Computed values

Calculations on KRbAuBr3Cl (Pm) with DFT-LDA yield a density of states within about 0.2 eV of the Fermi energy of 0.409 states/eV per atom. Calculations on the calcium chromium fluoride CaCrF6 (R-3m, No. 166) with DFT-LDA yield a density of states within about 0.2 eV of the Fermi energy of 0.838 states/eV per atom, a degree of spin polarisation around E_F of 100 % and a maximum local spin moment of 1.868 μB. Calculations on ZnAu2GeS3Te (Cm, No. 8) with optPBE-vdW yield a density of states within about 0.2 eV of the Fermi energy of 0.157 states/eV per atom. Experiment gives unstrained RhMn (tetragonal CuAu (L1_0) type, P4/mmm) an ordered moment of 2.3 μB (for Mn, 77 K, neutron diffraction). With PBEsol+SOC, we obtain for B2 RhMn (ε_biax = +1.6% in the (110) plane) a density of states within about 0.2 eV of the Fermi energy of 0.822 states/eV per atom, a maximum local spin moment of 3.472 μB and a maximum on-site orbital magnetic moment (absolute value) of 0.025 μB. With SCAN+rVV10, we obtain for the vanadium molybdenum carbide V4MoC4 (I4/m, No. 87) a density of states within about 0.2 eV of the Fermi energy of 0.450 states/eV per atom. Calculations on the Nb-Au-Al compound NbAuAl (P6_3/mmc, No. 194) with HSE12 yield a density of states within about 0.2 eV of the Fermi energy of 0.323 states/eV per atom, a Hill shear modulus of 81.94 GPa, a Young's modulus E in the Hill approximation of 212.7 GPa, a C11 of 300.6 GPa, a C12 of 142.4 GPa and a C13 of 107.5 GPa. With HSE, we obtain for the Ta-Nb-W compound TaNb2W3 (P4/mmm, No. 123) a density of states within about 0.2 eV of the Fermi energy of 0.598 states/eV per atom. With GGA-PBEsol, we obtain for the W-Ru-Ni compound W2RuNi (Pmm2, No. 25) (+1% uniaxial strain parallel to [001]) (remark: doubtful: the average over energy may be far from the value at the Fermi level itself, and can even change the other way) a density of states within about 0.2 eV of the Fermi energy of 0.913 states/eV per atom. Experimentally, unstrained Ni3Mn (Pm-3m) has an ordered moment of 3.5 μB (for Mn, neutron diffraction). Calculations on L12 Ni3Mn (uniaxially strained by +2% along [110], zero transverse strain) with r²SCAN yield a density of states within about 0.2 eV of the Fermi energy of 0.491 states/eV per atom, a mean Fermi speed of 4.604 10⁵ m/s, a degree of spin polarisation around E_F of -29.27 %, a maximum local spin moment of 3.651 μB, an elastic strain energy of 4.775 meV/atom and a stress along the uniaxial loading direction (positive for tension) of 6.518 GPa. With r²SCAN+D3(BJ), we obtain for orthorhombic CuSrO2 (applied [010]–[001] shear of +1.2%) a density of states within about 0.2 eV of the Fermi energy of 0.167 states/eV per atom, an elastic strain energy of 0.505 meV/atom and a tangential stress of 0.961 GPa. Calculations on the Pt-Au-Cu compound Pt2AuCu (P4/mmm, No. 123) (in the Ni2AuCu lattice) with GGA-PBEsol yield a density of states within about 0.2 eV of the Fermi energy of 0.708 states/eV per atom and a mean Fermi speed of 5.204 10⁵ m/s. With r²SCAN+SOC, we obtain for the Hf-Zr-In compound HfZrIn (I4mm, No. 107) a density of states within about 0.2 eV of the Fermi energy of 0.928 states/eV per atom and a mean Fermi speed of 3.774 10⁵ m/s. With HISS+SOC, we obtain for the Sr-Ag-Al compound SrAgAl6 (P4/mmm, No. 123) a density of states within about 0.2 eV of the Fermi energy of 0.240 states/eV per atom. Calculations on the Ca-Hg-Ga compound Ca3Hg2Ga (P4/mmm, No. 123) with optB86b-vdW yield a density of states within about 0.2 eV of the Fermi energy of 0.515 states/eV per atom. Calculations on ReSnS3Se (P3m1, No. 156) with DFT-LDA yield a density of states within about 0.2 eV of the Fermi energy of 0.405 states/eV per atom. With r²SCAN, we obtain for the Ag-Cu-In compound Ag2CuIn (F-43m, No. 216) a density of states within about 0.2 eV of the Fermi energy of 0.258 states/eV per atom, a mean Fermi speed of 13.72 10⁵ m/s, a direction-averaged Drude plasma frequency of 8.725 eV and a direction-averaged resistivity scaling figure of merit (ρ_0λ) of 8.955 10⁻¹⁶ Ω m².